Comparing methods with experiment: volume

### C16H8Br8GaS4Se8 (C2/c)
| source | value | notes |
|---|---|---|
| lab | 19.03 Å³/atom | 293 K, diffraction |
| rVV10 | 18.66 Å³/atom | calculated |
| r²SCAN+D3(BJ) | 18.76 Å³/atom | calculated |
| r²SCAN+D3(BJ)-ATM | 18.97 Å³/atom | calculated |

### C4H9NaO7 (P-1)
| source | value | notes |
|---|---|---|
| lab | 9.69 Å³/atom | 293 K, diffraction |
| lab | 9.43 Å³/atom | 15 K, diffraction |
| lab | 9.51 Å³/atom | 25 K, diffraction |
| r²SCAN+rVV10 | 9.04 Å³/atom | calculated |

### Li3VO4 (Pmn21)
| source | value | notes |
|---|---|---|
| lab | 10.65 Å³/atom | diffraction |
| GGA-PBEsol | 10.5 Å³/atom | calculated |
| LDA | 10.1 Å³/atom | calculated |
| PET-OMat-S (machine-learned potential) | 10.95 Å³/atom | calculated |
| GGA-PBE | 10.86 Å³/atom | calculated |
| HSE | 10.52 Å³/atom | calculated |

### KFe3(HPO4)2(H2PO4)F2 (C2/c)
| source | value | notes |
|---|---|---|
| lab | 11.20 Å³/atom | 293 K, diffraction |
| r²SCAN+U | 11.22 Å³/atom | calculated |

### Pr2Mo2C3 (P21/c)
| source | value | notes |
|---|---|---|
| lab | 15.66 Å³/atom | diffraction |
| r²SCAN | 16.08 Å³/atom | calculated |

### LiPdGa2 (Fm-3m)
| source | value | notes |
|---|---|---|
| lab | 13.87 Å³/atom | diffraction |
| MS2 | 14.07 Å³/atom | calculated |
| GGA-PBEsol | 14.07 Å³/atom | calculated |
| r²SCAN | 14.24 Å³/atom | calculated |
| LDA | 13.65 Å³/atom | calculated |
| SG4 | 14.04 Å³/atom | calculated |

### PrCd (Pm-3m)
| source | value | notes |
|---|---|---|
| lab | 27.87 Å³/atom | diffraction |
| r²SCAN | 29 Å³/atom | calculated |

### Yb4Cu2Sn5 (Pmmn)
| source | value | notes |
|---|---|---|
| lab | 24.60 Å³/atom | 293 K, diffraction |
| r²SCAN | 24.35 Å³/atom | calculated |

### C20H12N4S4 (C2/c)
| source | value | notes |
|---|---|---|
| lab | 11.37 Å³/atom | 293 K, diffraction |
| PET-OMat-S+D3(BJ) (machine-learned potential) | 10.92 Å³/atom | calculated |
| vdW-DF2 | 11.54 Å³/atom | calculated |
| r²SCAN+D3(BJ)-ATM | 11.02 Å³/atom | calculated |
| r²SCAN+D3(BJ) | 10.91 Å³/atom | calculated |
| PET-MAD-S 1.6+D3(BJ) (machine-learned potential) | 11.16 Å³/atom | calculated |

### C6H10N3O11P2Tb (C2/c)
| source | value | notes |
|---|---|---|
| lab | 10.50 Å³/atom | 103 K, diffraction |
| r²SCAN+rVV10 | 10.28 Å³/atom | calculated |

### Hg(CF3SO3)2·2H2O (P-1)
| source | value | notes |
|---|---|---|
| lab | 13.02 Å³/atom | 295 K, diffraction |
| r²SCAN+rVV10 | 11.7 Å³/atom | calculated |

### CaSO4 (P6222)
| source | value | notes |
|---|---|---|
| lab | 14.73 Å³/atom | diffraction |
| lab | 14.72 Å³/atom | diffraction |
| LDA | 13.93 Å³/atom | calculated |
| GGA-PBEsol | 14.57 Å³/atom | calculated |
| GGA-PBE | 15.26 Å³/atom | calculated |
| MACE-MPA-0 (machine-learned potential) | 15.32 Å³/atom | calculated |
| r²SCAN | 14.75 Å³/atom | calculated |